C7H2NBr3 (P21/m): calculated and measured properties

Volume: lab: 16.62 Å³/atom (173 K, diffraction) | calculated: r2SCAN+rVV10 16.04 Å³/atom